[rVV10] silicon diselenide (Ibam, orthorhombic), at 2 GPa: cell volume per atom = 25.6 Å³/atom; vs experimental value: SiSe2 (Ibam) at ambient pressure: volume 28.25 Å³/atom (diffraction)
[PBEsol] magnesium lanthanum nitride MgLa3N (Pm-3m, cubic): cell volume per atom = 26.5 Å³/atom
[HSE06] intermetallic Mo5RuRhAl (Pmm2, orthorhombic): cell volume per atom = 14.7 Å³/atom
[PBEsol+D3(BJ)-ATM] zincblende magnesium telluride, -1% uniaxial strain along [001]: cell volume per atom = 32.2 Å³/atom; vs experimental value: unstrained MgTe (P63mc): volume 33.00 Å³/atom (diffraction)
[PET-MAD-S 1.6 (machine-learned potential)] Mg2Zn2S3Se (Pm, monoclinic), -0.8% uniaxial strain along [010]: cell volume per atom = 21.9 Å³/atom
[PET-MAD-S 1.6 (machine-learned potential)] intermetallic TiIrRhPt (Pmmm, orthorhombic): cell volume per atom = 14.4 Å³/atom
[PET-OMAD-S (machine-learned potential)] TaHfWMo (F-43m): cell volume per atom = 17.0 Å³/atom
[r2SCAN] intermetallic HfAuAl (F-43m, cubic), +0.5% biaxial strain in the (001) plane: cell volume per atom = 20.3 Å³/atom